monoclinic VOI in P2/c, #13
functional: rVV10
density: 5.265 g/cm³
mean distance to the nearest neighbour: 2.226 Å
lattice constant a: 3.575 Å
lattice constant b: 8.751 Å
lattice constant c: 5.257 Å
β of the conventional cell: 132.0 °

triclinic C₄H₁₂I₄N₂ in P1̄, #2, at 9 GPa
functional: G0W0+BSE
binding energy of the lowest direct exciton: 0.612 eV
energy of the lowest bright exciton: 2.576 eV

tetragonal lead chromium fluoride (PbCrF₆) in I4/m, #87
functional: r²SCAN
remark: doubtful
computed band gap: 0.75 eV

cubic Ti₃Cr₅ intermetallic in Im3̄m, #229, fixed V₃Cr₅ cell
functional: AM05
density of states within about 0.2 eV of the Fermi level: 1.430 states/eV per atom
largest spin moment on one atom: 0.000 μB

monoclinic ReMo₃SSe₇ in Pm, #6
functional: r2SCAN+D3(BJ)
mean distance from the Re site to its 6 nearest neighbours: 2.511 Å

rhombohedral indium vanadium oxide (In₃VO₇) in R3m, #160, (0001) plane strained biaxially by -1%
functional: PBEsol
energy relative to the unstrained cell: 0.753 meV/atom
mean in-plane stress, positive in tension: -0.681 GPa

orthorhombic iron cobalt manganese boride (Fe₄Co₃MnB₄) in Amm2, #38
functional: r²SCAN
magnetic moment: 1.37 μB per atom

AlB2-type VB2 in P6/mmm, on the lattice of MnB2
functional: PBEsol+DMFT
largest lasting moment of a d shell in the paramagnet: 0.126 μB
largest instantaneous moment of a d shell: 1.749 μB
mass enhancement of the quasiparticles: 1.164

Sc3Ag3ReSe8 in R-3m
functional: PBEsol
volume: 21.9 Å³ per atom

trigonal Cd₂MgSe₂Te in P3m1, #156
functional: LDA
volume: 28.5 Å³ per atom

SrPb2SnTe3S in Pm
functional: PBEsol
volume: 32.1 Å³ per atom

α-CF4 in C2/c, at 6 GPa
functional: rVV10
electron effective mass: 0.66 electron masses

rhombohedral calcium lanthanum manganese oxide (CaLa₂MnO₆) in R3̄, #148
functional: AM05
magnetic moment: 0.30 μB per atom

tetragonal YInOS₂ in P4/nmm, #129
functional: OFR2
formation energy: -2.00 eV per atom

monoclinic zirconium titanium vanadium selenide (ZrTiVSe₆) in Cm, #8
functional: SevenNet-0 (machine-learned potential)
remark: doubtful: it includes the strain energy of another functional's geometry
formation energy: -1.03 eV per atom

orthorhombic barium copper oxide (BaCu₃O₄) in Cmmm, #65, uniaxially strained by +2.25% along [001]
functional: LDA
density of states within about 0.2 eV of the Fermi level: 0.399 states/eV per atom

tetragonal SiH₈ in I4̄m2, #119, at 0.5 GPa
functional: evGW@r2SCAN
computed band gap: 12.21 eV

orthorhombic ordered ZrIn₀.₅Al₀.₂₅Ga₀.₂₅ in Cmmm, #65, (001) plane strained biaxially by +2%
functional: HSE06
computed band gap: 0.00 eV

Cd5BeS3Te3 in Cm
functional: mTASK
computed band gap: 2.29 eV

cubic indium copper antimonide (InCuSb) in F4̄3m, #216
functional: WC
formation energy: 0.02 eV per atom

orthorhombic TiNb₆Au intermetallic in Amm2, #38
functional: PET-MAD-S 1.6 (machine-learned potential)
shear modulus (Hill average): 42.26 GPa
Young's modulus (Hill average): 115.2 GPa
Poisson's ratio (Hill average): 0.363
longitudinal speed of sound in a polycrystal: 4.586 km/s
transverse speed of sound in a polycrystal: 2.126 km/s
elastic Debye temperature: 273.0 K

AgZnGaS3 in Cm, +1% biaxial strain in the (001) plane
functional: r²SCAN
volume: 21.0 Å³ per atom

InAlPSb in P3m1
functional: AM05
lowest optical phonon at the zone centre (negative if imaginary): 49.81 cm⁻¹

EuCuBi in P63/mmc
functional: PBEsol
lattice constant a: 4.575 Å
lattice constant c: 8.110 Å
density: 9.588 g/cm³
mean distance to the nearest neighbour: 2.871 Å
observed: a = 4.61, c = 8.521 Å (hexagonal ZrBeSi-type, single crystal, 180 K, single-crystal X-ray diffraction)